Calculated properties

| compound | symmetry | system | method | remark | result | experimental value |
|---|---|---|---|---|---|---|
| LuScTaNbO8 | P2 | +1.5% equibiaxial strain in (010) | DFT-PBEsol | - | longest Lu bond length in the first coordination shell 2.288 Å; strain perpendicular to the (010) plane -1.424 % | - |
| SnGeHf2O6 | - | sheet, +1.5% biaxial strain in its plane | SCAN | doubtful | electron affinity χ 2.68 eV | - |
| CdSnHg2S4 | Pmmm | - | DFT-r2SCAN | - | lattice parameter along the a axis 3.945 Å; b-axis lattice constant 5.567 Å; cell length c 7.867 Å; mass density 7.308 g cm⁻³; mean nearest-neighbour (NN) spacing 2.760 Å | - |
| Sr2ZrGeO6 | Pmm2 | - | PBE+D3(BJ) | - | mass density 5.638 g cm⁻³; lattice parameter along the a axis 4.040 Å; b-axis lattice constant 7.848 Å; ⟨d⟩ from the Sr site to its 4 NNs 2.726 Å | - |
| Sb2SeTe2 | - | sheet, both in-plane lattice constants changed by +1.6% | DFT-PBEsol | - | E_strained − E_unstrained 3.663 meV atom⁻¹; average in-plane stress (tensile positive) 1.240 N/m | - |
| Al3PAs2 | I-4m2 | - | PBE+D3(BJ) | - | calculated band gap 1.55 eV | - |
| B4 magnesium oxide | - | -1% equibiaxial strain in (10-10) | DFT-PBE | without LO-TO splitting | highest-frequency Γ mode without LO–TO splitting 525 cm-1 | unstrained MgO (rocksalt, Fm-3m): highest zone-centre phonon 401 cm⁻¹ (powder, IR absorption) |
| SrCaCu2O4 | P4/mmm | -2% biaxial strain in the (110) plane | AM05 | - | DOS near EF (about ±0.2 eV) 0.184 states/eV per atom; E_strained − E_unstrained 8.210 meV atom⁻¹; direction-averaged in-plane stress σip (positive for tension) -5.523 GPa | - |
| LiAu2N | P4/mmm | - | DFT (LDA) | - | lowest ω_opt(Γ) (< 0 if imaginary) -38.67 cm-1 | - |
| TiVGe2 | R-3m | - | PET-MAD-S 1.6 (machine-learned potential) | - | Voigt–Reuss–Hill shear modulus 65.07 GPa; E_VRH 162.9 GPa; elastic tensor component C11 190.6 GPa; elastic tensor component C12 46.99 GPa; elastic tensor component C13 87.00 GPa; elastic tensor component C33 162.4 GPa | - |
| Mg4AsI5 | P-62m | - | SevenNet-l3i5 (machine-learned potential) | - | mean atomic volume 35.9 Å3/atom | - |
| aluminum nitride (AlN) | F-43m | +0.75% equibiaxial strain in (111) | DFT-PBEsol | without LO-TO splitting | highest-frequency Γ mode without LO–TO splitting 645 cm-1 | AlN (F-43m): highest zone-centre phonon 646 cm⁻¹ (film, infrared spectroscopic ellipsometry) |
| β-quartz germanium dioxide | - | - | DFT-PBEsol | - | calculated smallest direct gap 3.027 eV | GeO2 (rutile, P42/mnm): band gap 4.68 eV (10 K, optical absorption) |
| CdZn2Te3 | C2221 | +0.75% equibiaxial strain in (100) | DFT-r2SCAN | - | hole effective mass (harmonic mean over directions) 0.265 mₑ; E_strained − E_unstrained 0.517 meV atom⁻¹; direction-averaged in-plane stress σip (positive for tension) 0.408 GPa | - |
| Ta2MoLi | Fm-3m | - | PET-OMAD-S (machine-learned potential) | - | mean atomic volume 15.7 Å3/atom | - |
| body-centered cubic vanadium | - | - | DFT (LDA) | - | elastic tensor component C44 8.62 GPa; νH 0.441; vL (polycrystal) 5.993 km s⁻¹; vt (polycrystal) 1.948 km s⁻¹; Debye temperature from elastic constants 284.1 K | C44 43.2 GPa (cubic, single crystal, 300 K), Poisson's ratio 0.36 (commercial-purity metal), longitudinal speed of sound 5.93 km/s (polycrystal, 295 K, ultrasonic interferometry), transverse speed of sound 2.756 km/s (bcc, polycrystal, powder-sintered, textured), Debye temperature 380 K (bcc, calorimetric) |
| PbBi2ZrO6 | R32 | - | DFT-PBEsol | - | ΔHf -1.62 eV atom⁻¹ | - |
| HfWN | Cmmm | - | DFT-PBE | - | mass density 14.97 g cm⁻³; mean nearest-neighbour (NN) spacing 2.106 Å; lattice parameter along the a axis 7.014 Å; cell length c 3.097 Å; ⟨d⟩ from the W site to its 3 NNs 2.102 Å | - |
| tetragonal TaRu | - | - | r²SCAN+rVV10 | - | calculated band gap 0.00 eV | - |
| ordered W0.375Mo0.625N | C2/m | ε = +2% along [001], all other strain components zero | DFT-r2SCAN | - | mean nearest-neighbour (NN) spacing 2.161 Å; shortest bond length from W to its first coordination sphere 2.152 Å; longest W bond length in the first coordination shell 2.224 Å | - |
| ordered GaTe0.25Se0.75 | P3m1 | uniaxial strain ε = -0.75% along [1-100] | HSE06@PBE | - | calculated smallest direct gap 1.168 eV | - |
| iron(II) iodide (FeI2) | - | sheet, both in-plane lattice constants changed by -2.4% | HSE03 | - | calculated band gap 0.00 eV | - |
| In4N3P | P3m1 | - | PET-OMat-S (machine-learned potential) | - | mean atomic volume 18.4 Å3/atom | - |
| NiAs-type manganese selenide | - | +2% equibiaxial strain in (0001) | DFT-PBE | - | lowest ω_opt(Γ) (< 0 if imaginary) 71.60 cm-1 | - |
| tetragonal lead titanate | - | - | DFT-HSE06 | - | calculated band gap 2.75 eV | - |
| LaCuS2 | P21/c | -1% uniaxial strain along [010] | SevenNet-0 (machine-learned potential) | - | E_strained − E_unstrained 0.513 meV atom⁻¹; uniaxial tensile stress (negative in compression) -0.793 GPa | - |
| YInGaN3 | C2/m | under an applied pressure of 12 GPa | DFT-PBE | - | electron effective mass m* 0.15 mₑ | - |
| CaPt2Al9 | P6/mmm | -2% biaxial strain in the (0001) plane | DFT-PBE | - | DOS near EF (about ±0.4 eV) 0.301 states/eV per atom; E_strained − E_unstrained 9.985 meV atom⁻¹; direction-averaged in-plane stress σip (positive for tension) -4.306 GPa | - |
| rock-salt CsF | Fm-3m | at 4 GPa | DFT (LDA) | - | mean atomic volume 22.7 Å3/atom | CsF (Fm-3m) at ambient pressure: volume 27.11 Å³/atom (diffraction) |
| Cs2WCl6 | Fm-3m | on the lattice of Rb2WCl6 | DFT-PBEsol | - | DOS near EF (about ±0.2 eV) 1.173 states/eV per atom; Voigt–Reuss–Hill shear modulus 9.77 GPa; E_VRH 25.42 GPa; elastic tensor component C11 30.58 GPa; elastic tensor component C12 16.74 GPa; elastic tensor component C44 12.30 GPa | - |
| In4N3As | Amm2 | -2% equibiaxial strain in (010) | DFT (LDA) | - | DOS near EF (about ±0.2 eV) 0.115 states/eV per atom; E_strained − E_unstrained 7.368 meV atom⁻¹; direction-averaged in-plane stress σip (positive for tension) -3.260 GPa | - |
| BiSbTe3 | R3m | uniaxial strain ε = +2.25% along [1-100] | PBE+D3(BJ) | - | mean atomic volume 32.6 Å3/atom | - |